Compound	Symmetry	Case	experimental value	Method	Remark	Volume per atom [Å3/atom]
PdNi3Ge4	Pm	at 1.5 GPa	-	PBE	-	14.3
trigonal HfMoN2	No. 164	ε_biax = -2% in the (11-20) plane	-	PBE	-	10.7
orthorhombic TaMo3S8	No. 44	ε_biax = -0.75% in the (010) plane	-	r2SCAN+D3(BJ)	-	18.0
YAlSe3	R32	-2% biaxial strain in the (0001) plane	-	MACE-MPA-0 (machine-learned potential)	-	24.4
rhombohedral Li2MgSnGe2	No. 160	-	-	PBE	-	21.5
tetragonal SnCuO2	No. 99	-	-	LDA	doubtful: it relaxed to a cell whose proportions differ from the given one's by over 8%	13.5
Ru2Co2NiSi10	Cm	+3% biaxial strain in the (001) plane	-	PBEsol	-	13.7
cubic molybdenum	No. 229	at 2 gigapascals	Mo (Im-3m) at ambient pressure: volume = 15.59 Å³/atom (diffraction)	PBEsol	-	15.2
SrMn2As2	P-3m1	+0.8% biaxial strain in the (0001) plane	-	SevenNet-l3i5 (machine-learned potential)	-	21.4
hexagonal HfTaNb2N4	No. 187	P-6m2 configuration, 40% heteroatomic pairs	-	PBE	-	11.0
tetragonal CaMnBi2	No. 129	-	volume = 28.05 Å³/atom (diffraction)	PBEsol	-	26.0
triclinic CsRbLu2Se4	No. 2	C2/m ordering	-	PBE	-	30.9
cubic perovskite RbFeF3	-	-	-	PBE	not the ground state	15.0
CaCu5-type lanthanum pentanickel	-	ε_biax = +1% in the (0001) plane	unstrained LaNi5 (P6/mmm): volume = 14.42 Å³/atom (diffraction)	LDA	-	13.4
monoclinic RuCo3NiSi10	No. 8	uniaxial [010] strain of -1%	-	PBEsol	-	13.0
cubic Mg4SnSiO8	No. 216	ε_biax = -1.5% in the (001) plane	-	PBE	-	10.5